At the SevenNet-l3i5 (machine-learned potential) level, cubic ordered Fe₂CoSn₀.₂₅Ge₀.₇₅ (space group P4̄3m, no. 215) shows a mean atomic volume of 12 Å3/atom.
At the SCAN+rVV10 level, hexagonal SrMgGa₄ (space group P6/mmm, no. 191) shows a mean atomic volume of 21 Å3/atom.
At the PET-OMat-S (machine-learned potential) level, orthorhombic ordered HgGe₀.₅Si₀.₅As₂ (space group Fmm2, no. 42) shows a mean atomic volume of 26 Å3/atom.
According to rev-vdW-DF2, orthorhombic InGaO₃ (space group Cmc2₁, no. 36) (+2% biaxial strain in the (010) plane) has a mean atomic volume of 13 Å3/atom. As measured, unstrained InGaO3 (P63/mmc) has a volume of 11.42 Å³/atom (diffraction).
According to DFT-r2SCAN, orthorhombic ordered Cd₀.₂Hg₀.₆Mg₀.₂Se (space group Imm2, no. 44) (at 4.5 GPa) has a mean atomic volume of 27 Å3/atom.
According to PET-MAD-S 1.6 (machine-learned potential), monoclinic Ag₂CuIn₂ (space group C2/m, no. 12) (+3% biaxial strain in the (010) plane) has a mean atomic volume of 19 Å3/atom.
According to DFT-HSE06, orthorhombic Ca₂SmIr (space group Cmcm, no. 63) has a mean atomic volume of 31 Å3/atom.
At the r²SCAN+D3(BJ)-ATM level, monoclinic C₆H₉N₃S₂ (space group P2₁, no. 4) shows a mean atomic volume of 12 Å3/atom.
According to MACE-MPA-0+D3(BJ) (machine-learned potential), Bi3As5Te6 (space group Pm) (+1% biaxial strain in the (001) plane) has a mean atomic volume of 29 Å3/atom.
According to BEEF-vdW, CdZn4Se4Te (space group R3m) has a mean atomic volume of 26 Å3/atom.
According to DFT-PBEsol, tetragonal Pd₁₀InHgSe₂ (space group I4/mmm, no. 139) (-1% biaxial strain in the (001) plane) has a mean atomic volume of 16 Å3/atom.
According to PET-OMat-S (machine-learned potential), tetragonal Cr₃Co₄Si (space group I4/mmm, no. 139) has a mean atomic volume of 11 Å3/atom.
According to DFT-r2SCAN, YAgSe2 (space group P-421m) has a mean atomic volume of 25 Å3/atom.
At the PET-OMAD-S (machine-learned potential) level, wolframite-type GaTaO₄ (+2% biaxial strain in the (010) plane) shows a mean atomic volume of 11 Å3/atom.
At the r²SCAN+rVV10 level, orthorhombic NbMoSe₄ (space group Cmm2, no. 35) shows a mean atomic volume of 22 Å3/atom.
According to DFT-r2SCAN, monoclinic RbRuS₂ (space group C2/c, no. 15) has a mean atomic volume of 26 Å3/atom.
According to SevenNet-l3i5 (machine-learned potential), tetragonal CaTa₂O₆ (space group P4/mmm, no. 123) has a mean atomic volume of 14 Å3/atom. In the lab, CaTa2O6 (Pnma) shows a volume of 12.41 Å³/atom (diffraction).
At the SevenNet-l3i5 (machine-learned potential) level, triclinic HgGa₂Te₂Se₂ (space group P1, no. 1) shows a mean atomic volume of 31 Å3/atom.
At the PBEsol+D3(BJ) level, beta-acetonitrile (C2H3N) (space group Cmc21) (at 1 GPa) shows a mean atomic volume of 8 Å3/atom. In the lab, C2H3N (Cmc21) at ambient pressure shows a volume of 10.74 Å³/atom (206 K, diffraction).
At the SevenNet-0 (machine-learned potential) level, trigonal Sb₂CuCS₂ (space group P3m1, no. 156) (remark: doubtful: it relaxed to a cell whose proportions differ from the given one's by over 8%) shows a mean atomic volume of 19 Å3/atom.
According to PBEsol+U, hexagonal SrFe₂O₆ (space group P6₃/mcm, no. 193) (remark: not the ground state) has a mean atomic volume of 12 Å3/atom.
According to PET-OMat-S (machine-learned potential), tetragonal BaEuCu₂Se₂F₂ (space group P4mm, no. 99) (-1% biaxial strain in the (001) plane) has a mean atomic volume of 19 Å3/atom.
According to DFT (LDA), SnSe2 (space group P63/mmc) has a mean atomic volume of 24 Å3/atom. Experimentally, SnSe2 (P-3m1) has a volume of 25.73 Å³/atom (diffraction).
According to DFT-PBEsol, triclinic PbSnTe₂ (space group P1̄, no. 2) (C2/m order) has a mean atomic volume of 32 Å3/atom.
At the DFT-r2SCAN level, Ir2AlInO8 (space group P-1) shows a mean atomic volume of 11 Å3/atom.
According to DFT-PBEsol, rhombohedral Al₄NPSb₂ (space group R3m, no. 160) has a mean atomic volume of 22 Å3/atom.
At the r²SCAN+D3(BJ) level, triclinic C₂₈H₁₂F₄N₄O₂S₂ (space group P1̄, no. 2) (at 4 GPa) shows a mean atomic volume of 9 Å3/atom. In the lab, C28H12F4N4O2S2 (P-1) at ambient pressure shows a volume of 11.58 Å³/atom (298 K, diffraction).
At the EAM (force field) level, orthorhombic TaMo₅W₃ (space group Imm2, no. 44) shows a mean atomic volume of 16 Å3/atom.
At the r²SCAN+SOC level, orthorhombic Zr₄Ti₂MoBi (space group Amm2, no. 38) shows a mean atomic volume of 21 Å3/atom.
According to MACE-MPA-0 (machine-learned potential), orthorhombic Cs₂Na₂HfSe₄ (space group C222, no. 21) has a mean atomic volume of 38 Å3/atom.
According to MACE-MPA-0 (machine-learned potential), alpha-Y has a mean atomic volume of 32 Å3/atom. In the lab, it shows a volume of 33.01 Å³/atom (diffraction).
At the SevenNet-l3i5 (machine-learned potential) level, monoclinic Hf₂ZrNbO₈ (space group C2/m, no. 12) shows a mean atomic volume of 13 Å3/atom.